Simulation summary

2H-barium nickel trioxide (P63/mmc), Ta atom occupying a Ni lattice site (Ta_Ni), 1/6 substitution by LDA+U -> M_tot per cell 1 μ_B, maximum site-projected spin moment 0.902 μ_B
Zn2BeSSe2 (Imm2) by MACE-MPA-0 (machine-learned potential) (remark: without LO-TO splitting) -> top zone-centre optical mode 497 cm⁻¹
HgSr2Ge (Fm-3m), (110) face, 5.5 Å thick layer by hybrid DFT (HSE06) -> calculated lowest direct bandgap 0.548 eV
Pt4Cu3Al (C2/m), (100) surface, 3.9 Å film by DFT (PBEsol) -> E_surf 2.13 J/m2
Ir5Ta3 (Cmmm), neutral Ir vacancy (V_Ir) (site 1 of 3), 32-atom supercell, Ir-rich conditions by DFT (PBEsol) -> ΔEf 2.66 eV
ZrGe2N4 (R3m), Ga substituting for Ge (3-fold site), 1 in 8 by PET-OMat-S (machine-learned potential) -> energy of substitution 0.26 eV
A15 Nb3Pt (Pm-3n) by optB88-vdW -> DOS near EF (about ±0.4 eV) 1.121 states/eV per atom
uranium diarsenide (Pnma), (010) face, 7.6 Å thick layer by DFT (LDA) -> calculated band gap Eg 0.00 eV; vs measured: bulk UAs2 (P4/nmm): band gap = 0 eV (a metal, no gap)
Sn7Fe3 (Im-3m) by rev-vdW-DF2 -> calculated occupied-unoccupied gap 0.000 eV
MoNb (P4/nmm), (100) face, 4.5 Å thick layer by r²SCAN+SOC -> DOS near EF (about ±0.2 eV) 1.055 states/eV per atom
IrB3 (P-6m2), neutral B vacancy (V_B) (6-fold site), 72-atom supercell by vdW-DF-cx -> DOS near EF (about ±0.4 eV) 0.412 states/eV per atom
GaIn9Mg2 (P4/mmm), neutral In vacancy (V_In) (site 3 of 4), 24-atom supercell by DFT (r2SCAN) -> average displacement of first-nearest-neighbor atoms away from the defect site -0.068 Å, largest atomic shift in the host crystal 0.167 Å
PbScBa2O6 (Fm-3m) by r²SCAN+SOC (remark: doubtful: the average over energy may be far from the value at the Fermi level itself, and can even change the other way) -> DOS near EF (about ±0.4 eV) 0.744 states/eV per atom
InAuPd4 (C2/m), (010) face, 5.9 Å thick layer by hybrid DFT (HSE06) -> calculated band gap Eg 0.00 eV
dinickel boride (Pnma), neutral Ni vacancy (V_Ni) (15-fold site), 24-atom supercell by hybrid DFT (HSE06) -> DOS near EF (about ±0.4 eV) 0.352 states/eV per atom
MgFe6P4 (P-6m2), As substituting for P (6-fold site), 1 in 12 by PET-OMAD-S (machine-learned potential) -> energy of substitution 1.25 eV
Mg2BaP2O8 (R-3), As atom occupying a P lattice site (As_P), with 12.5% arsenic by hybrid DFT (HSE06) -> lattice constant a 4.865 Å, unit-cell parameter c 23.53 Å, average distance from the impurity site to the 4 nearest atoms 1.684 Å, relative change in volume per atom 1.033 %
Pb6Se5Te (P-3m1), (10-10) face, 7.5 Å thick layer by DFT (PBEsol) -> E_vac − E_CBM 4.21 eV
1T-NbS2 (P-3m1), O substituting for S, 1 in 18 by r²SCAN+rVV10 (remark: doubtful: it includes the strain energy of another functional's geometry) -> energy of substitution -1.93 eV
Pd2Pt2Sr2P3 (I-4m2), (100) face, 8.3 Å thick layer by r²SCAN+D3(BJ)-ATM -> workfunction 3.88 eV
NiSrSi3 (I4mm), (100) face, 6.2 Å thick layer by hybrid DFT (HSE06) (remark: doubtful: it includes the strain energy of another functional's geometry) -> E_surf 1.01 J/m2
Ni4Pt4Ge5Si3 (Cm), Fe atom occupying a Ni lattice site (Fe_Ni) (next to 3 Ge and 3 Si), 1/8 substitution by hybrid DFT (HSE06) -> DOS near EF (about ±0.4 eV) 0.225 states/eV per atom
Mg4Sr (I4/m), (110) face, 5.1 Å thick layer by HISS (remark: doubtful: it includes the strain energy of another functional's geometry) -> E_surf 0.62 J/m2
2H-tungsten(IV) telluride by hybrid DFT (HSE06) -> calculated largest gap near EF 1.242 eV, calculated occupied-unoccupied gap 1.242 eV; vs measured: WTe2 (1T', 6-layer polytype): band gap = 0.06 eV (quantum spin Hall monolayer on bilayer graphene/6H-SiC, scanning tunneling spectroscopy)
hexagonal GaYO3 (P63cm), Hg atom occupying a Ga lattice site (Hg_Ga), 1/6 substitution by DFT (r2SCAN) -> M_tot per cell 1 μ_B, maximum site-projected spin moment 0.188 μ_B
Ta5Mo (C2/m) by PET-OMat-S (machine-learned potential) -> shear modulus (VRH average) 41.46 GPa, Young's modulus E in the Hill approximation 116.1 GPa, Poisson's ratio (Hill) 0.400, polycrystalline longitudinal sound velocity 4.002 km s⁻¹, S-wave velocity of the polycrystalline material 1.633 km s⁻¹, θD from elastic constants 210.7 K
ZrIrP (Pnma), (100) surface, 6.5 Å film by GAM -> workfunction 4.32 eV
FeLuNO (P4/mmm), (110) face, 4.6 Å thick layer by PBEsol+DMFT -> highest long-lived on-site d-electron moment in the paramagnetic (PM) phase 3.793 μ_B, largest instantaneous d-shell magnetic moment 3.826 μ_B
CdHg3Se2Te2 (R3m), (11-20) surface, 4.5 Å film by hybrid DFT (HSE06) -> E_vac − E_CBM 3.62 eV
calcium orthosilicate (C2/c) by WC -> calculated band gap Eg 4.51 eV
Au7Mn (I4/mmm), neutral Mn vacancy (V_Mn), 32-atom supercell, Au-rich conditions by SOGGA (remark: doubtful: it includes the strain energy of another functional's geometry) -> ΔEf 0.66 eV
LaY2Lu3O9 (Cm) by DFT (PBEsol) -> calculated largest gap near EF 3.631 eV, calculated occupied-unoccupied gap 3.631 eV